Simulation summary

We ran r²SCAN on ScNiGa2 (Cmcm, orthorhombic) and found that its axial thermal expansivity (1/a)(da/dT) at room temperature is 13.1 ppm/K, its linear thermal expansion coefficient α_b at room temperature is 12.0 ppm/K and its lattice thermal expansion coefficient (1/c)(dc/dT) at room temperature is 12.1 ppm/K. When MgCuP (Pnma) is calculated with r²SCAN, the axial thermal expansivity (1/a)(da/dT) at room temperature is 20.0 ppm/K, the linear thermal expansion coefficient α_b at room temperature is 17.2 ppm/K and the lattice thermal expansion coefficient (1/c)(dc/dT) at room temperature is 15.9 ppm/K. We ran r²SCAN on monoclinic lanthanum(III) phosphate and found that its axial thermal expansivity (1/a)(da/dT) at room temperature is 9.9 ppm/K, its linear thermal expansion coefficient α_b at room temperature is 6.5 ppm/K and its lattice thermal expansion coefficient (1/c)(dc/dT) at room temperature is 8.5 ppm/K. In the lab, it shows a linear thermal expansion coefficient of 10.5 10⁻⁶/K (monazite). We ran r²SCAN on paratellurite (tellurium(IV) oxide) and found that its axial thermal expansivity (1/a)(da/dT) at room temperature is 19.4 ppm/K, its linear thermal expansion coefficient α_b at room temperature is 19.4 ppm/K and its lattice thermal expansion coefficient (1/c)(dc/dT) at room temperature is 7.5 ppm/K. As measured, TeO2 (P41212) has a linear thermal expansion coefficient of 4.9 10⁻⁶/K (tetragonal, single crystal, along c) and a linear thermal expansion coefficient of 5.5 10⁻⁶/K (paratellurite, single crystal, along c, 293 K). When Sr3ScRhO6 (R-3c, rhombohedral) is calculated with r²SCAN, the axial thermal expansivity (1/a)(da/dT) at room temperature is 13.1 ppm/K, the linear thermal expansion coefficient α_b at room temperature is 13.1 ppm/K and the lattice thermal expansion coefficient (1/c)(dc/dT) at room temperature is 6.6 ppm/K. When C49 zirconium disilicide is calculated with r²SCAN, the axial thermal expansivity (1/a)(da/dT) at room temperature is 10.2 ppm/K, the linear thermal expansion coefficient α_b at room temperature is 8.6 ppm/K and the lattice thermal expansion coefficient (1/c)(dc/dT) at room temperature is 6.8 ppm/K. When it is measured, the linear thermal expansion coefficient is 8.7 10⁻⁶/K (orthorhombic, 273 to 1273 K) and the linear thermal expansion coefficient is 8.6 10⁻⁶/K (293 to 1343 K). When Ti2CN (P4/mmm, tetragonal) is calculated with r²SCAN, the axial thermal expansivity (1/a)(da/dT) at room temperature is 7.0 ppm/K, the linear thermal expansion coefficient α_b at room temperature is 7.0 ppm/K and the lattice thermal expansion coefficient (1/c)(dc/dT) at room temperature is 6.6 ppm/K. When TiC0.5N0.5 (alloy, Fm-3m) is measured, the linear thermal expansion coefficient is 8.8 10⁻⁶/K (298 to 1273 K, high-temperature powder XRD). When Al2SbAs (P-4m2, tetragonal) is calculated with r²SCAN+rVV10, the axial thermal expansivity (1/a)(da/dT) at room temperature is 4.8 ppm/K, the linear thermal expansion coefficient α_b at room temperature is 4.8 ppm/K and the lattice thermal expansion coefficient (1/c)(dc/dT) at room temperature is 4.1 ppm/K.